* B2 cobalt aluminide (space group Pm-3m): GGA-PBEsol bulk modulus 194 GPa; vs experiment: bulk modulus = 162 GPa
* Ti2ZrBa3O9 (space group Cmm2), pressurized to 7.5 GPa: rigid-ion Morse (force field) (remark: doubtful) cell volume per atom 13 Å³/atom